formula	space group	system	experiment	theory	result
trigonal CoBi2O6	#162	+1.6% strain applied along the [0001] axis	-	HSE06	average volume per atom 12.8 Å³ per atom
B2 CoFe	Pm-3m	+2.4% biaxial strain in the (110) plane	unstrained CoFe (Pm-3m): volume 11.66 Å³/atom (diffraction)	r2SCAN+rVV10	average volume per atom 11.7 Å³ per atom
Heusler TiCo2Al	-	-	-	PBEsol	lowest zone-center optical phonon frequency (negative if imaginary) 226.2 cm-1
orthorhombic YScPdCu	#38	-	-	PET-OMat-S (machine-learned potential)	average volume per atom 20.3 Å³ per atom